formula & space group & case & method & remark & result & expt. \\
\hline
Ga3AlN4 & Cm, #8 & - & GLLB-SC & - & calculated lowest direct band-gap energy E_dir 3.930 eV & Ga3AlN4 (alloy, P63mc): band gap 3.95 eV (film, 106 nm, 300 K, spectroscopic ellipsometry) \\
InP & R-3m & - & r2SCAN+D3(BJ)+SOC & - & K0 63 GPa & InP (F-43m): bulk modulus 72.9 GPa \\
CeFeCoP2 & I-4m2, #119 & - & LDA & - & V/N 14.1 Å³ per atom & - \\
Cd2MgSe3 & P3m1, #156 & +1.5% uniaxial strain parallel to [1-100] & r2SCAN0 & doubtful: it includes the strain energy of another functional's geometry & strain energy per atom 0.460 meV atom⁻¹ & - \\
HfSiSe & P4/nmm & - & PET-MAD-S 1.6+D3(BJ) (machine-learned potential) & - & K0 101 GPa & - \\
PtNi4CuAl6 & Pm, #6 & - & r²SCAN & doubtful: it includes the strain energy of another functional's geometry & formation energy per atom -0.68 eV/atom & - \\
Pb2HfTiO6 & P4/mmm, #123 & under 4.5 GPa & GGA-PBEsol & - & unit-cell edge length a 4.004 Å; c lattice constant 7.925 Å; calculated density 9.632 g/cm3; mean nearest-neighbour (NN) spacing 2.122 Å; shortest Pb–neighbor distance in the first coordination shell 2.754 Å; maximum distance from Pb to its first-shell neighbors 2.880 Å & - \\
Ba2SrNb3O9 & P4/mmm, #123 & - & SevenNet-l3i5 (machine-learned potential) & without LO-TO splitting & highest phonon wavenumber at q = 0 (without LO–TO splitting) 549 cm-1 & - \\